DFT results

| compound | space group | case | lab value | functional | remark | result |
|---|---|---|---|---|---|---|
| hexagonal-diamond Ge | - | - | Ge (Fd-3m): volume = 22.63 Å³/atom (298 K, diffraction) | SevenNet-l3i5 (machine-learned potential) | - | volume 24 Å3/atom |
| AuSbS$_{2}$ | C2/c, #15 | - | - | PBEsol+D3(BJ) | doubtful: it includes the strain energy of another functional's geometry | formation energy from the elements -0.1 eV/atom |
| Y$_{2}$Sc$_{2}$BN$_{5}$ | I4/mmm, #139 | - | - | DFT-PBE | - | formation energy from the elements -1.2 eV/atom |
| Pb$_{2}$BrI$_{3}$ | P3m1, #156 | - | - | PBE+D3(BJ) | - | formation energy from the elements -1.0 eV/atom |
| CuScSn$_{2}$O$_{6}$ | R3, #146 | on the lattice of CuAlSn2O6 | - | LDA+U | - | calculated bandgap 0.8 eV |
| Zr$_{10}$Al$_{3}$Sn$_{3}$ | P$\bar{6}$2m, #189 | - | - | SevenNet-0 (machine-learned potential) | - | second-order elastic constant C$_{44}$ 29.51 GPa; Poisson's ratio (Hill) 0.354; v$_{L}$ (polycrystal) 4.670 km/s; polycrystalline shear wave velocity 2.220 km/s; elastic-constant Debye temperature T$_{D}$ 264.6 K |
| AlGaN2 | P3m1 | at 3 GPa | - | DFT-r2SCAN | - | volume 11 Å3/atom |
| Sn$_{2}$GeSi$_{7}$ | Cm, #8 | -2% biaxial strain in the (010) plane | - | DFT-PBEsol | doubtful: the gap is so narrow that the bands may be inverted | m$_{h}$* (harmonic average over directions) 0.170 m_e |
| RuNiSi$_{2}$ | P2$_{1}$, #4 | +1.6% biaxial strain in the (100) plane | - | PET-OMat-S (machine-learned potential) | without LO-TO splitting | highest Γ-point phonon frequency 424 cm-1 |
| CrO$_{2}$ | P4$_{2}$nm, #102 | - | CrO2 (P42/mnm): volume = 9.50 Å³/atom (diffraction) | PET-OMat-S (machine-learned potential) | not the ground state | volume 10 Å3/atom |
| WCrO6 | - | sheet, +3% biaxial strain in its plane | - | DFT-PBE | - | calculated bandgap 0.8 eV |
| Ba$_{2}$ZrTiO$_{6}$ | Amm2, #38 | - | - | DFT-PBE | - | calculated minimum vertical band gap 3.164 eV |
| VPtNi | Pmmm | -1.5% biaxial strain in the (001) plane | - | DFT-PBE | - | electronic DOS in a window of about ±0.2 eV centered on the Fermi energy 0.763 states/eV per atom |
| GeHfO$_{4}$ | P321, #150 | - | - | DFT-PBEsol | doubtful | m$_{h}$* (harmonic average over directions) 3.534 m_e |
| Sb2S3 | - | sheet | - | DFT-r2SCAN | - | electron affinity 4.1 eV |
| In$_{4}$SbAs$_{3}$ | P$\bar{4}$3m, #215 | +3% biaxial strain in the (001) plane, other dimensions held | - | DFT-PBEsol | - | strain-induced change in total energy 16.15 meV per atom; avg. in-plane stress (+ = tension) 3.025 GPa |
| Ba$_{2}$TaTiO$_{6}$ | Fm$\bar{3}$m, #225 | - | - | RPBE | doubtful: it includes the strain energy of another functional's geometry | formation energy from the elements -2.8 eV/atom |
| cubic PbZrO3 | Pm-3m | - | - | vdW-DF-C09 | doubtful | m$_{h}$* (harmonic average over directions) 1.587 m_e |
| ScTaAl$_{2}$ | Pmn2$_{1}$, #31 | +1% biaxial strain in the (001) plane | - | DFT-PBEsol | - | distance from Ta to its farthest first-shell neighbor 2.959 Å; out-of-plane strain normal to (001) -0.983 % |
| TeO2 | P43212 | - | optical gap = 3.75 eV (α) | HSE06@PBE | - | calculated bandgap 3.9 eV |
| InGaPSb | Pmm2 | - | - | DFT-PBEsol | - | formation energy from the elements -0.1 eV/atom |
| Zn4S2SeTe | Pmm2 | -2% biaxial strain in the (010) plane | - | DFT-PBEsol | - | volume 22 Å3/atom |
| Hg2SSe | P3m1 | +1.5% uniaxial strain along [0001] | - | DFT-PBE | - | ⟨ε$_{⊥}$⟩ -0.441 % |
| MnFe$_{2}$Ni$_{3}$ | P4/mmm, #123 | +1% biaxial strain in the (001) plane, other dimensions held | - | DFT-PBEsol | - | average nearest-neighbor distance 2.477 Å; shortest Fe–neighbor distance in the first coordination shell 2.477 Å; distance from Fe to its farthest first-shell neighbor 2.519 Å |
| PbSrHf$_{2}$O$_{6}$ | P4mm, #99 | on the lattice of PbSrTi2O6 | - | DFT-HSE06 | - | calculated bandgap 4.9 eV |
| Na3LiCl4 | P-43m | - | - | DFT-r2SCAN | - | formation energy from the elements -2.0 eV/atom |
| ZnSbBiO | P4/nmm, #129 | at 3 GPa | - | DFT (LDA) | - | volume 19 Å3/atom |
| Cs$_{4}$BiNbBr$_{12}$ | R$\bar{3}$m, #166 | - | - | DFT-r2SCAN | - | volume 38 Å3/atom |
| Ti2TaNbN4 | R3m | +0.8% biaxial strain in the (0001) plane | - | DFT-PBEsol | - | volume 10 Å3/atom |
| MgMnSeTe | Pmm2, #25 | - | - | PET-OMat-S (machine-learned potential) | not the ground state | formation energy from the elements -0.7 eV/atom |
| Sn$_{2}$GeSiO$_{8}$ | Pmmm, #47 | - | - | DFT-PBE | - | electron band mass 0.20 m_e |
| Tl$_{2}$Ga$_{2}$SeTe$_{3}$ | Cmmm, #65 | - | - | PET-OMAD-S (machine-learned potential) | - | polycrystalline shear modulus in the Voigt-Reuss-Hill approximation 13.95 GPa; isotropic Young's modulus in the Voigt–Reuss–Hill (VRH) scheme 35.75 GPa; maximum phonon frequency at Γ (simulation cell) 239.4 cm-1; ΔE vs. Fmm2 order -1.364 meV per atom; Poisson's ratio (Hill) 0.282; v$_{L}$ (polycrystal) 2.498 km/s |